Computed values

formula, space group, case, theory, computed energy band gap [eV], experiment
rocksalt NaBr, "Fm-3m, No. 225", -, HSE06, 5.44, optical gap = 6.7 eV (lowest absorption peak)
Na2SiO3, Cmc21, -, LDA, 3.80, -
tetragonal ZrHf3O8, "P-42m, No. 111", +2% biaxial strain in the (001) plane, HSE06@PBE, 5.99, -
rhombohedral GaInO3, "R3c, No. 161", -3% biaxial strain in the (0001) plane, HSE06@PBE, 3.56, "unstrained GaInO3 (β-Ga2O3 type, C2/m): band gap = 3.3 eV (approximate)"